When GeO2 (P3121) is measured, the band gap is 6.6 eV (hexagonal, quartz type).
Task: estimate the PBE+D3(BJ) result for alpha-quartz GeO2 (P3121).
Answer: theoretical band gap 3.05 eV

Task: estimate the DFT-r2SCAN result for the (010) surface of cotunnite-type CaH2 (Pnma) (3.6 Å film).
Answer: theoretical band gap 4.09 eV

Q: What does DFT-HSE06 give for LaLuTaNbO8 (P2)?
A: The theoretical band gap is 5.03 eV.

Task: estimate the r2SCAN+D4 result for ordered Na0.25Li0.75H (Pm-3m, No. 221).
Answer: theoretical band gap 4.10 eV

Q: What does HSE06@PBE give for CdAlGaSe4 (I-4, No. 82)?
A: The theoretical band gap is 2.50 eV.

Task: estimate the DFT-HSE06 result for Mg2ZnHgSTe3 (Pmm2).
Answer: theoretical band gap 1.43 eV

Task: estimate the DFT-PBE result for a (010)-oriented slab of ordered Sn0.5Ge0.5O2 (about 7 Å thick (on the ordered crystal's own axes), with S for the outermost O).
Answer: theoretical band gap 0.00 eV

Experiment gives bulk Rh2O3 (Rh2O3-I, corundum, R-3c) an optical gap of 1.22 eV (indirect, weak transition near 830 nm, reflectance).
Task: estimate the DFT-PBE result for the (0001) surface plane of rhodium(III) oxide (Rh2O3) (R-3c, No. 167) (4.6 Å film) (remark: doubtful: so small a gap may close between the k-points).
Answer: theoretical band gap 0.02 eV

As measured, ZnTe (P63mc) has an optical gap of 3.13 eV (nanostructure, 1.5 nm, (11-20) face, UV-Vis absorption).
Q: What does DFT (LDA) give for the (11-20) surface plane of hexagonal zinc telluride (P63mc, No. 186) (6.5 Å film)?
A: The theoretical band gap is 2.07 eV.

Q: What does HSE03 give for GaAl3B2As5P (Cm, No. 8)?
A: The theoretical band gap is 0.75 eV.

Measurements on ZnSe (P63mc) find a band gap of 2.8 eV (wurtzite, 300 K, direct).
Q: What does HSE06@PBE give for wurtzite ZnSe (P63mc)?
A: The theoretical band gap is 2.34 eV.

Experimentally, Ga2O3 (C2/m) has a band gap of 4.98 eV.
Q: What does HSEsol give for Ga2O3 (R-3)?
A: The theoretical band gap is 4.44 eV.